Pb2CoTeO6 (R-3): calculated and measured properties

### Lattice constant a
| source | value | notes |
|---|---|---|
| HSE06 hybrid DFT | 5.696 Å | calculated |
| measured | 5.678 Å | rhombohedral ordered double perovskite, 295 K, hexagonal setting, X-ray powder diffraction |

### Lattice constant c
| source | value | notes |
|---|---|---|
| HSE06 hybrid DFT | 13.74 Å | calculated |
| measured | 13.855 Å | 295 K, neutron powder diffraction |